Simulation summary

In the lab, Pt (Fm-3m) at ambient pressure shows a volume of 15.09 Å³/atom (diffraction). Calculations on face-centered cubic Pt (under 4 GPa) with r²SCAN yield an average volume per atom of 15.1 Å³/atom.

With GGA-PBE, we obtain for ZrMoN2 (P-3m1) (biaxial ε∥ = -4.5%, (0001) plane) an average volume per atom of 10.4 Å³/atom.

With TPSS, we obtain for PbWO5 (Pmn21) (under 6 GPa) a calculated min. direct gap of 1.670 eV.

With MACE-MPA-0 (machine-learned potential), we obtain for NiRu2 (I4/mmm) (remark: without LO-TO splitting) a highest optical phonon frequency at Γ of 216 cm-1.

Calculations on Ga3PAsSb (P3m1) with PET-OMAD-S (machine-learned potential) yield a GH of 34.15 GPa, a Young's modulus E in the Hill approximation of 86.63 GPa, an elastic stiffness coefficient c11 of 111.4 GPa, an elastic stiffness coefficient c12 of 37.87 GPa, an elastic stiffness coefficient c13 of 33.95 GPa and an elastic stiffness coefficient c33 of 126.8 GPa.

Calculations on PbGePBi (R3m) (using the PbSnPBi cell parameters) with AM05 yield a calculated bandgap of 0.00 eV.

Calculations on ordered GaP0.25Sb0.75 (P-4m2) with SevenNet-0+D3(BJ) (machine-learned potential) yield a min. optical phonon freq. at Γ (imag. as negative) of 41.82 cm-1.

Calculations on Ta3VO10 (Amm2) (biaxial ε∥ = +1.6%, (001) plane) with PET-OMAD-S (machine-learned potential) yield an average volume per atom of 16.7 Å³/atom.

Calculations on perovskite CsCdF3 ([001] axis strained uniaxially by +1.2%) with r²SCAN yield an E_strain of 0.619 meV/atom and a stress along the uniaxial loading direction (positive for tension) of 1.122 GPa.

Calculations on ZrPtS4 (P-3m1) with GGA-PBEsol yield a CBM effective mass of 0.52 mₑ.

With GGA-PBE, we obtain for Pb2HfTiO6 (Pmm2) (remark: doubtful) a hole conductivity effective mass (directional harmonic mean) of 0.566 mₑ.

With MACE-MPA-0 (machine-learned potential), we obtain for Fe3Co2Mn (P-3m1) a min. optical phonon freq. at Γ (imag. as negative) of 142.1 cm-1.

With PBE+D3(BJ), we obtain for 2H-VSe2 (P63/mmc) (on the lattice of TaSe2) (remark: doubtful) a N(E) within ~0.2 eV of EF of 0.299 states/eV per atom and a spin polarization P close to the Fermi level of -43.54 %.

Measurements on HgTe (zinc blende, F-43m) find a highest zone-centre phonon of 116 cm⁻¹ (film, 1.5 K, resonant Raman scattering). Calculations on cubic HgTe (using the CdTe cell parameters) with GGA-PBEsol (remark: without LO-TO splitting) yield a highest optical phonon frequency at Γ of 115 cm-1.

With EAM (force field), we obtain for L11 PtAg a Debye temperature from elastic constants of 247.8 K.

Calculations on SiSn (P3m1) with SCAN yield a N(E) within ~0.4 eV of EF of 0.143 states/eV per atom.